Simulation summary

[r²SCAN+rVV10] rhombohedral GaInMnS4 in R3m: theoretical band gap = 0.00 eV
[HSE06] Cs2Cu3CrF12 in R-3m: theoretical band gap = 0.00 eV
[HSE06] tetragonal Au4Ag4Pd in I4/mmm: theoretical band gap = 0.00 eV
[HSE06] hexagonal Rh3Sc3Ge2Si in P-62m: theoretical band gap = 0.00 eV
[HSE06] tetragonal Cu3BiS4 in I-42m: theoretical band gap = 0.00 eV
[r2SCAN] hexagonal Al2Pt3Sc in P6_3/mmc: theoretical band gap = 0.00 eV
[HSE06] orthorhombic CaKRb2Cl5 in Immm: theoretical band gap = 5.73 eV
[HSE06] Ni2TiSn in Fm-3m: theoretical band gap = 0.00 eV [experimental value: band gap 0 eV (Heusler, a metal, no gap)]
[r²SCAN+U] monoclinic Mn2BaO4 in P2_1/m: theoretical band gap = 1.66 eV
[HSE06] monoclinic C4H8ClNO2S in P2_1/c: theoretical band gap = 4.56 eV
[HSE06] monoclinic ZnCsH3 in P2_1/c: theoretical band gap = 4.65 eV
[r2SCAN] La2Pd3ZnGe4 in P-4m2: theoretical band gap = 0.00 eV
[HSE06] RbBrF2 in P63/mmc: theoretical band gap = 4.60 eV
[HSE06] orthorhombic Rh2Ni3Fe3 in Pmmm: theoretical band gap = 0.00 eV
[r²SCAN+U] triclinic PuCd2HgO6 in P1: theoretical band gap = 1.25 eV
[r2SCAN] NaCu2HgF8 in I422: theoretical band gap = 0.00 eV
[HSE06] SrCe3Ti4O12 in Pm: theoretical band gap = 0.47 eV
[HSE06] triclinic MoYON2 in P1: theoretical band gap = 0.00 eV
[HSE06] triclinic C11H12N4S2 in P-1: theoretical band gap = 2.81 eV
[r2SCAN] trigonal BiAcLiH in P3m1: theoretical band gap = 1.60 eV
[HSE06] monoclinic CoAgCl3 in C2/c: theoretical band gap = 3.58 eV
[r2SCAN] cubic Co21Ge2B6 in Fm-3m: theoretical band gap = 0.00 eV
[HSE06] monoclinic HfNp2Rb3S6 in C2/m: theoretical band gap = 0.00 eV
[HSE06] monoclinic Ga2CuSe3Cl in Cm: theoretical band gap = 1.76 eV
[HSE06] rhombohedral InScMn2O6 in R3: theoretical band gap = 1.52 eV
[r²SCAN+U] monoclinic PuRbCsO3 in C2/c: theoretical band gap = 1.58 eV
[HSE06] trigonal Rh2ScSr4O9 in P321: theoretical band gap = 1.66 eV
[HSE06] triclinic La7C3I10 in P-1: theoretical band gap = 0.00 eV
[HSE06] PbTeO3 in P41: theoretical band gap = 3.82 eV
[HSE06] Cs2Pd2ThTe4 in C2/m: theoretical band gap = 0.00 eV
[HSE06] SmCdB5O10 in P21/c (remark: 4f levels left out): theoretical band gap = 6.56 eV
[HSE06] InTe in P63/mmc: theoretical band gap = 1.01 eV [experimental value: InTe (P63/mmc): band gap 1.8 eV (film, 2 layers, scanning tunnelling spectroscopy)]